Calculations on Ga2AlBP4 (space group P3m1) (biaxially strained by -1.5% in the (10-10) plane) with DSH yield a computed minimum direct energy gap of 1.341 eV. With GW (G0W0@r2SCAN), we obtain for Cs6Au4BrCl (space group I4/mmm) a computed minimum direct energy gap of 3.343 eV. With WC, we obtain for the strontium ruthenium mercury hydride SrRuHgH6 (space group R3m) a computed minimum direct energy gap of 2.186 eV. Calculations on Ba2ZrGeO6 (space group P4/mmm) with vdW-DF3-opt2 yield a computed minimum direct energy gap of 2.059 eV. Calculations on La4Se3O4 (space group Amm2) (biaxially strained by -0.8% in the (010) plane) with r²SCAN yield a computed minimum direct energy gap of 1.619 eV. Experimentally, unstrained La4Se3O4 (Amm2) has a band gap of 1.89 eV (diffuse reflectance). With SOGGA, we obtain for the copper aluminum bromide CuAlBr4 (space group I-4) (at the lattice parameters of CuAlCl4) a computed minimum direct energy gap of 2.562 eV. In experiments on unstrained CuAlBr4 (P-42c), the optical gap is 4.39 eV (powder, diffuse reflectance onset). Calculations on AlB2P3 (space group P3m1) with r²SCAN yield a computed minimum direct energy gap of 1.801 eV. Calculations on chalcopyrite-type ZnSnP2 with B1WC yield a computed minimum direct energy gap of 1.675 eV. In the lab, ZnSnP2 (I-42d) shows a band gap of 1.66 eV (298 K, direct). Calculations on Rb3KI4 (space group Cmmm) with SCAN+rVV10 yield a computed minimum direct energy gap of 4.412 eV. With ωB97X, we obtain for the barium calcium phosphide BaCa2P2 (space group P-3m1) a computed minimum direct energy gap of 6.707 eV. Calculations on AuS2Cl (space group C2221) with DSH yield a computed minimum direct energy gap of 2.154 eV. With r²SCAN, we obtain for Mg3CdS4 (space group R-3m) a computed minimum direct energy gap of 2.841 eV. With GW (G0W0@r2SCAN), we obtain for ZnO (space group P63mc) (-0.5% biaxial strain in the (11-20) plane) a computed minimum direct energy gap of 2.217 eV. Measurements on unstrained ZnO (wurtzite, P63mc) find a band gap of 3.2 eV. With r²SCAN, we obtain for the hafnium zirconium tin sulfide HfZrSn2S8 (space group I-4m2) a computed minimum direct energy gap of 1.436 eV. With r2SCAN+SOC, we obtain for the hafnium platinum selenide Hf3PtSe8 (space group P-3m1) (biaxially strained by +1.6% in the (0001) plane) a computed minimum direct energy gap of 1.169 eV. Calculations on the indium aluminum nitride In4AlN5 (space group I-4m2) with Hartree-Fock yield a computed minimum direct energy gap of 7.914 eV.